Calculated properties

Calculations on LaYNi₂O₆ [Pmc2₁] with PBE+U yield a magnetic moment per atom of 0.20 μB/atom.

With DFT-PBEsol, we obtain for a sheet of MoSe2 (+2% biaxial strain in its plane) (remark: without LO-TO splitting) a top zone-centre optical mode of 350 cm-1.

With rSCAN, we obtain for La5AlO9 [R3] a hole effective mass mh* harmonically averaged over directions of 4.870 m0.

As measured, unstrained AlCu (C2/m) has a volume of 14.03 Å³/atom (diffraction). With DFT (LDA), we obtain for eta2-AlCu [C2/m] (+1.2% biaxial strain in the (001) plane) a cell volume per atom of 13.5 Å³/atom.

Calculations on ordered Hf₀.₂₅Ti₀.₂₅Zr₀.₅O₂ [Immm] (on the lattice of HfTiGe2O8) with DFT-r2SCAN yield an electron band mass of 0.96 m0.

With DFT-r2SCAN, we obtain for Ag₂In [Cm] (+1.2% biaxial strain in the (001) plane) an electronic DOS in a window of about ±0.2 eV centered on the Fermi energy of 0.227 states/eV per atom, a total energy per atom referenced to zero strain of 2.168 meV/atom and a mean in-plane stress σ∥ (positive = tensile) of 1.383 GPa.

Calculations on ordered Zr₀.₅Ti₀.₅Si [Pmc2₁] with LAK yield an electronic DOS in a window of about ±0.2 eV centered on the Fermi energy of 0.257 states/eV per atom.

Calculations on a sheet of ordered ZrPCl₀.₅Br₀.₅ (+1% biaxial strain in its plane) with AM05 (remark: doubtful) yield a CBM depth below vacuum of 3.86 eV.

With DFT-PBEsol, we obtain for InGaAl₄N₆ [Cm] (-1.5% uniaxial strain along [010]) a computed bandgap of 2.29 eV.

With DFT-r2SCAN, we obtain for Pb2TiZrO6 [P4/mmm] (remark: doubtful) an electron band mass of 0.82 m0.

Calculations on Co4GeSi [Pmc21] (spins ferromagnetic) with DFT-r2SCAN yield a magnetic moment per atom of 0.52 μB/atom.

In the lab, CdF2 (Fm-3m) shows a shear modulus of 33 GPa, a C11 of 182.7 GPa (fluorite, single crystal, 300 K, ultrasonic), a C12 of 66.74 GPa (fluorite, single crystal, 300 K, ultrasonic) and a C44 of 22 GPa (fluorite, single crystal, 295 K). With DFT-PBE, we obtain for fluorite CdF2 [Fm-3m] a Hill shear modulus of 27.05 GPa, an isotropic Young's modulus in the Voigt–Reuss–Hill (VRH) scheme of 74.03 GPa, an elastic stiffness coefficient c11 of 163.2 GPa, an elastic stiffness coefficient c12 of 59.11 GPa and an elastic stiffness coefficient c44 of 16.90 GPa.